Computed values

compound, space group, measured, theory, remark, highest optical phonon frequency at Γ [1/cm]
monoclinic perovskite BiMnO3, "C2/c, #15", "highest zone-centre phonon 628 cm⁻¹ (monoclinic distorted perovskite, single crystal, 10 K, infrared reflectivity)", optB86b-vdW, without LO-TO splitting, 523
M-type hexaferrite SrFe12O19, -, "SrFe12O19 (hexagonal M-type hexaferrite, P63/mmc): highest zone-centre phonon 734 cm⁻¹ (film, 300 K, Raman)", r2SCAN+D4, without LO-TO splitting, 705